Simulation summary

According to r²SCAN, rhombohedral AgRu₂MgY₄ in #166 has a volume of 21.9 Å^3/atom. According to r²SCAN, orthorhombic Zn₂Pd₃Ni in #65 has a volume of 13.6 Å^3/atom. According to r²SCAN, Fr2AgCuF6 in I4/mmm has a volume of 17.1 Å^3/atom. At the r²SCAN+rVV10 level, C12H10HgSe2 in P21/c shows a volume of 11.4 Å^3/atom. At the r²SCAN level, monoclinic HfNpLa₂N₄ in #10 shows a volume of 15.4 Å^3/atom. At the r²SCAN+rVV10 level, tetragonal Sn₂InSe₃ in #139 shows a volume of 26.2 Å^3/atom. At the r²SCAN level, cubic NpSrF₆ in #225 shows a volume of 24.1 Å^3/atom. At the r²SCAN level, Y2Ni3Ge2 in C2/m shows a volume of 16.6 Å^3/atom. At the r²SCAN+U+rVV10 level, tetragonal MnRb₂I₅ in #107 shows a volume of 43.6 Å^3/atom. According to r²SCAN, orthorhombic BiSnIn₄ in #51 has a volume of 28.0 Å^3/atom. According to r²SCAN+U+rVV10, CdMn2Cl6 in P-31m has a volume of 23.5 Å^3/atom. At the r²SCAN level, monoclinic In₂Au₂Rb in #12 shows a volume of 27.7 Å^3/atom. According to r²SCAN, monoclinic Ta₂LaO₅N in #4 has a volume of 13.1 Å^3/atom. According to r²SCAN, Ir2InGa2 in I4/mmm has a volume of 16.6 Å^3/atom. At the r²SCAN level, triclinic Al₂ZnCu₈ in #2 shows a volume of 12.1 Å^3/atom. At the r²SCAN level, monoclinic LiGdW₂O₈ (lithium gadolinium tungstate) in #13 shows a volume of 12.4 Å^3/atom. At the r²SCAN level, triclinic PdGe₁₂Si₁₆P₃ in #1 shows a volume of 20.8 Å^3/atom. According to r²SCAN+rVV10, monoclinic NbSrTlS₄ in #11 has a volume of 27.9 Å^3/atom. Experimentally, C10H10Cl2HgN6O2 (P-1) has a volume of 11.54 Å³/atom (298 K, diffraction). At the r²SCAN+rVV10 level, triclinic C₁₀H₁₀Cl₂HgN₆O₂ in #2 shows a volume of 10.7 Å^3/atom. According to r²SCAN, rhombohedral Ga₄B₆O₁₅ in #146 has a volume of 10.7 Å^3/atom. According to r²SCAN, orthorhombic Au₃P (gold(I) phosphide) in #59 has a volume of 18.4 Å^3/atom. At the r²SCAN level, hexagonal Fe₃VTa₂ in #194 shows a volume of 13.7 Å^3/atom. At the r²SCAN+U+rVV10 level, tetragonal FeCuBr₄ in #82 shows a volume of 27.8 Å^3/atom. At the r²SCAN level, tetragonal IrTa₂B₂ in #127 shows a volume of 11.9 Å^3/atom. According to r²SCAN+rVV10, orthorhombic LaPoI in #59 has a volume of 44.4 Å^3/atom. According to r²SCAN+rVV10, SrIn2As2 in P2/m has a volume of 27.8 Å^3/atom. According to r²SCAN+rVV10, tetragonal GaCaSr₂O in #123 has a volume of 24.9 Å^3/atom. According to r²SCAN, Hf4AlGe7 in I-4m2 has a volume of 17.6 Å^3/atom. According to r²SCAN+U+rVV10, tetragonal VCs₂IBr₅ in #107 has a volume of 34.4 Å^3/atom. At the r²SCAN+rVV10 level, Na3InCl6 in P-31c shows a volume of 24.9 Å^3/atom. According to r²SCAN+rVV10, C12H16O7 in P-1 has a volume of 8.7 Å^3/atom. According to r²SCAN, orthorhombic Zr₂CuNaSe₅ in #63 has a volume of 24.0 Å^3/atom.